Within r2SCAN, Sn2Ge3C (P3m1) (+1.2% biaxial strain in the (10-10) plane) (remark: without LO-TO splitting) is found to have a highest-frequency Γ mode without LO–TO splitting of 582 1/cm.
SrLaYF<sub>8</sub> (C2) was studied in vdW-DF-cx (remark: doubtful: the cell and its end members may not have kept one structure), where its ΔH<sub>mix</sub> relative to SrY<sub>2</sub>F<sub>8</sub> (C2/m) and SrLa<sub>2</sub>F<sub>8</sub> (C2/m) equals 9.294 meV atom⁻¹.
Within PET-OMat-S (machine-learned potential), MgCdGe2Bi2As2 (C2) is found to have a speed of sound (shear waves, polycrystal) of 1.548 km s⁻¹ and a Debye temperature from elastic constants of 165.6 K.
4H-SiC (-1.5% biaxial strain in the (11-20) plane) was studied in r2SCAN, where its V/N equals 10.1 Å³ per atom. As measured, unstrained SiC (R3m) has a volume of 10.34 Å³/atom (diffraction).
Within MACE-MPA-0 (machine-learned potential), CoNiSi<sub>2</sub> (Pmn2<sub>1</sub>) is found to have a V/N of 11.8 Å³ per atom.
zincblende BP (-1% uniaxial strain along [110]) was studied in HSE06, where its calculated smallest direct gap equals 4.183 eV. In the lab, BP (F-43m) shows a smallest direct gap of 4.25 eV (film, photo- and electroreflectance).
Pd<sub>2</sub>CuZn<sub>5</sub> (I4/mmm) was studied in MACE-MPA-0 (machine-learned potential), where its G<sub>VRH</sub> equals 39.70 GPa, its Hill-averaged Young's modulus equals 106.7 GPa, its c<sub>11</sub> equals 180.6 GPa, its c<sub>12</sub> equals 62.15 GPa, its c<sub>13</sub> equals 103.6 GPa and its c<sub>33</sub> equals 127.6 GPa.
Within PET-MAD-S 1.6 (machine-learned potential), HfMoC2 (P63/mmc) is found to have a V/N of 11.1 Å³ per atom.
RbPTe<sub>3</sub> (Immm) was studied in HSE06, where its calculated band-gap energy equals 0.00 eV.
Within r2SCAN, TiVGe<sub>2</sub>Si<sub>2</sub> (F222) is found to have a crystal density of 5.875 g/cc, a ⟨d<sub>NN</sub>⟩ of 2.535 Å, an a-axis length of 4.789 Å, a lattice parameter b of 8.303 Å, a length of lattice vector c of 8.537 Å and an avg. NN distance at the V site (10 neighbors) of 2.682 Å.
Sr<sub>3</sub>Ti<sub>2</sub>HfO<sub>9</sub> (P-3m1) was studied in r2SCAN (remark: doubtful), where its orientationally averaged effective hole mass (harmonic average) equals 1.219 m_e.
Within PBEsol, In<sub>3</sub>Al<sub>4</sub>P<sub>7</sub> (R3m) is found to have an a-axis length of 3.989 Å, a length of lattice vector c of 68.46 Å, a crystal density of 3.534 g/cc, a ⟨d<sub>NN</sub>⟩ of 2.399 Å, a min. In–1NN distance of 2.493 Å and a maximum first-shell In–neighbour separation r<sub>max</sub> of 2.545 Å.
LuMgPO (R-3m) was studied in MACE-MPA-0 (machine-learned potential), where its c<sub>44</sub> equals 71.07 GPa, its Poisson's ratio (Voigt–Reuss–Hill average) equals 0.261, its speed of sound (longitudinal, polycrystalline) equals 5.334 km s⁻¹, its speed of sound (shear waves, polycrystal) equals 3.032 km s⁻¹ and its Debye temperature from elastic constants equals 391.7 K.
LaPtSb (F-43m) was studied in mBJ, where its calculated smallest direct gap equals 0.248 eV.
Within r2SCAN+SOC, Ba<sub>4</sub>N<sub>2</sub>FI (R-3m) is found to have an enthalpy of formation of -1.63 eV atom⁻¹.
Within HSE06, Ca<sub>2</sub>Rh<sub>6</sub>GaSnGe<sub>2</sub> (P-6m2) is found to have an average DOS within approximately ±0.4 eV of the Fermi level of 0.313 states/eV per atom and a highest Γ-point phonon frequency of the simulation cell of 330.5 1/cm.
HfZrSe<sub>2</sub>Te<sub>2</sub> (C2/m) (-2.4% biaxial strain in the (100) plane) was studied in optB86b-vdW, where its average DOS within approximately ±0.2 eV of the Fermi level equals 0.196 states/eV per atom.
Within PBEsol, NbIrCuPt (Pmmm) is found to have a Poisson's ratio (Voigt–Reuss–Hill average) of 0.370, a speed of sound (longitudinal, polycrystalline) of 4.811 km s⁻¹, a speed of sound (shear waves, polycrystal) of 2.188 km s⁻¹ and a Debye temperature from elastic constants of 301.6 K.
Within PBEsol, IrPtSi<sub>2</sub> (Pmn2<sub>1</sub>) is found to have a V/N of 14.4 Å³ per atom.
TaHfWMo (F-43m) was studied in SCAN, where its average DOS within approximately ±0.2 eV of the Fermi level equals 1.147 states/eV per atom and its ⟨v<sub>F</sub>⟩ equals 5.485 10⁵ m/s.
Within LDA, Ti5In (P-62m) (+1% biaxial strain in the (0001) plane) is found to have an average DOS within approximately ±0.2 eV of the Fermi level of 1.003 states/eV per atom.
IrPSe (P2<sub>1</sub>3) was studied in LDA, where its ε<sub>s</sub> equals 19.9.
TaTiZnGa (I-4m2) was studied in r2SCAN, where its ρ<sub>ph</sub>(300 K) in the ab plane equals 17.27 μΩ·cm, its phonon-limited resistivity along the c axis at 300 K equals 56.82 μΩ·cm, its EPC constant λ equals 0.537 and its 300 K electron mean free path equals 5.825 nm.
Nb<sub>2</sub>VAu (Ama2) was studied in SevenNet-0 (machine-learned potential) (remark: without LO-TO splitting), where its highest-frequency Γ mode without LO–TO splitting equals 204 1/cm.